1. Sr-Ca-Au-Al compound SrCaAuAl [Amm2]: r2SCAN+SOC calculated bandgap energy 0.00 eV
2. barium strontium telluride BaSrTe$_{2}$ [P4/mmm], (110) slab, d$_{slab}$ = 13.6 Å: LDA (remark: doubtful: it includes the strain energy of another functional's geometry) γ$_{surf}$ 0.36 J/m^2
3. Cd$_{5}$ZnS$_{4}$Se$_{2}$ [Pmm2], neutral V$_{S}$ defect (site 2 of 3), 24-atom cell, chemical potentials of the pure elements: BEEF-vdW (remark: doubtful: it includes the strain energy of another functional's geometry) defect formation enthalpy ΔH$_{f}$ 2.23 eV
4. Ca-Pd compound CaPd$_{7}$ [Fm$\bar{3}$m]: PBEsol average DOS within approximately ±0.4 eV of the Fermi level 1.157 states/eV per atom
5. scandium arsenide Sc$_{2}$As [P4/nmm]: PBEsol (remark: without LO-TO splitting) ω$_{max}$(Γ) 299 cm-1
6. pyrite cobalt disulfide (001), d$_{slab}$ = 8.1 Å: PBEsol average nearest-neighbor distance 2.171 angstrom, vertical distance between the film's topmost and bottommost nuclei 6.660 angstrom, closest atom–atom distance 2.141 angstrom
7. lead hafnate (010) [P2$_{1}$/m], d$_{slab}$ = 8.6 Å: PBEsol γ$_{surf}$ 0.84 J/m^2
8. vanadium(III) chloride [R$\bar{3}$]: MACE-MPA-0 (machine-learned potential) (remark: doubtful: it includes the strain energy of another functional's geometry) enthalpy of formation -1.38 eV atom⁻¹ [observed: formation enthalpy = -580.7 kJ/mol (298 K)]
9. palladium sulfide Pd$_{3}$S [Cmcm], P$_{S}$ defect, x_P = 25%: r2SCAN unit cell dimension a 7.326 angstrom, b-axis lattice constant 5.363 angstrom, c 6.413 angstrom, average distance from the dopant site to its 6 nearest neighbors 2.312 angstrom, atomic volume change ΔΩ/Ω$_{0}$ -0.206 %
10. cobalt nickel silicide Co$_{3}$NiSi$_{2}$ [Pmn2$_{1}$], Ir$_{Co}$ defect (site 2 of 3), site fraction 1/12: PET-OMat-S (machine-learned potential) ΔE$_{sub}$ 0.04 eV
11. In$_{2}$PAs [Pmm2], neutral In$_{P}$ defect (site 2 of 3), 32-atom cell, chemical potentials of the pure elements: WC (remark: doubtful: it includes the strain energy of another functional's geometry) defect formation enthalpy ΔH$_{f}$ 2.27 eV
12. manganese(II) oxide [P4$_{2}$/mmc]: LDA+U average DOS within approximately ±0.4 eV of the Fermi level 0.460 states/eV per atom, spin polarisation near the Fermi level 22.18 %, maximum local spin moment 4.069 μB [observed: MnO (phase not stated): ordered moment = 4.58 μB (for Mn, type-II antiferromagnetic phase)]
13. magnesium mercury telluride MgHgTe$_{2}$ [Pmn2$_{1}$]: SCAN+rVV10 electron band mass 0.08 m0
14. Sc$_{10}$Ge$_{4}$N$_{3}$ [I4/mmm]: optB88-vdW average DOS within approximately ±0.4 eV of the Fermi level 0.626 states/eV per atom
15. tin dioxide (001) [Pnma], d$_{slab}$ = 11.3 Å: HSE06 IP 9.32 eV [observed: SnO2 (rutile, P42/mnm): ionisation energy = 8.5 eV]
16. Ba2V3O9 [P21], Se substituting for O (site 9 of 9), 1 in 18: r2SCAN unit cell dimension a 8.712 angstrom, b-axis lattice constant 6.016 angstrom, c 9.593 angstrom, average distance from the dopant site to its 2 nearest neighbors 2.425 angstrom, atomic volume change ΔΩ/Ω$_{0}$ 8.297 %
17. SrScAgTe3 [P21/m], (001) surface, 9.5 Å film: PET-OMat-S (machine-learned potential) γ$_{surf}$ 0.21 J/m^2
18. Hf-V-Pt compound Hf$_{2}$V$_{3}$Pt [R$\bar{3}$m], neutral Pt$_{Hf}$ defect, simulation box of 24 atoms: TM average DOS within approximately ±0.4 eV of the Fermi level 1.046 states/eV per atom
19. Hf3Ta4NbC8 [Cm]: HISS average DOS within approximately ±0.4 eV of the Fermi level 0.219 states/eV per atom
20. Ti-Ta-Fe-Co compound TiTaFeCo [F$\bar{4}$3m], (110) slab, d$_{slab}$ = 4.2 Å: MACE-MPA-0 (machine-learned potential) γ$_{surf}$ 2.07 J/m^2
21. Ti-In-Al compound Ti$_{3}$InAl$_{2}$ [P4/mmm]: HSE06 calculated bandgap energy 0.00 eV
22. Mg-Sc-Rh compound Mg$_{3}$Sc$_{4}$Rh [P4/mmm]: r2SCAN+D3(BJ)-ATM (remark: doubtful: it includes the strain energy of another functional's geometry) enthalpy of formation -0.30 eV atom⁻¹
23. NiSn2 [Pnma], (100) surface, 10.1 Å film: HSE06 calculated bandgap energy 0.00 eV
24. Fe-Pt-Pd compound FePt$_{4}$Pd [P4/mmm], (110) slab, d$_{slab}$ = 3.9 Å: HSE06 (remark: doubtful) work function Φ 5.42 eV
25. Ca-Cu-Al compound CaCu$_{6}$Al$_{6}$ [C2/m], neutral Al$_{Cu}$ defect (site 1 of 2), 26-atom cell, chemical potentials of the pure elements: OFR2 (remark: doubtful: it includes the strain energy of another functional's geometry) defect formation enthalpy ΔH$_{f}$ -0.01 eV
26. D019 Ti3In [P63/mmc], Zn substituting for In, 1 in 6: r2SCAN ΔE$_{sub}$ 0.53 eV
27. Fe$_{4}$SiGe$_{3}$ [Im$\bar{3}$m]: PBEsol longitudinal wave speed c$_{L}$ in a polycrystal 6.076 km s⁻¹, transverse elastic wave velocity in the polycrystal 2.862 km s⁻¹, Debye temperature derived from elastic moduli 426.1 K
28. BaMg2FeH8 [P-3m1], neutral H vacancy (1-fold site), 36-atom cell: HSE06 calculated widest gap in the density of states around E$_{F}$ 2.194 eV, calculated energy gap between occupied and unoccupied states 2.194 eV, total spin magnetic moment of the cell 1 μB, maximum local spin moment 0.496 μB
29. thortveitite-type magnesium pyrophosphate: HSE06+BSE index of refraction n at a wavelength of 589 nm accounting for electron-hole attraction 1.728 [observed: Mg2P2O7 (monoclinic, P21/c): refractive index = 1.604 (at 589 nm, anisotropic crystal)]
30. GeSiC3 [Cm], neutral Si-on-Ge antisite (4-fold site), 30-atom cell, from the pure elements: LAK (remark: doubtful: it includes the strain energy of another functional's geometry) defect formation enthalpy ΔH$_{f}$ -1.03 eV
31. potassium cadmium arsenide KCd$_{4}$As$_{3}$ [R$\bar{3}$m], neutral V$_{K}$ defect, simulation box of 32 atoms: r2SCAN average DOS within approximately ±0.4 eV of the Fermi level 0.224 states/eV per atom
32. tantalum diarsenide (110) [I4/mmm], d$_{slab}$ = 9.6 Å: PBEsol γ$_{surf}$ 0.84 J/m^2